Simulation summary

In the lab, HfMo2 (Fd-3m) shows a formation enthalpy of -19.2 kJ/mol, or -0.06633 eV/atom (powder, high-temperature direct synthesis calorimetry).
Q: What does r²SCAN+rVV10, corrected for spin-orbit coupling give for HfMo2 in Fd-3m, cubic?
A: The energy of formation is -0.2 eV/atom.

Measurements on Pd (Fm-3m) find a = 3.891 Å.
Task: estimate the optB86b-vdW result for Pd in Fm-3m, cubic.
Answer: lattice constant a 3.909 Å

Experiment gives CaMgSi2O6 (C2/c) a refractive index of 1.685 (diopside, single crystal, at 589 nm, mean of the principal indices) and a size of the birefringence of 0.03 (diopside, at 589 nm).
Q: What does r²SCANh give for diopside (CaMgSi2O6) in C2/c, monoclinic (remark: of the electrons alone, at long wavelengths)?
A: The refractive index is 1.67 and the birefringence is 0.0341.

In the lab, Bi12SiO20 (I23) shows a bulk modulus of 63 GPa (powder, synchrotron X-ray diffraction under pressure).
Q: What does BLYP give for sillenite Bi12SiO20?
A: The bulk modulus is 38 GPa.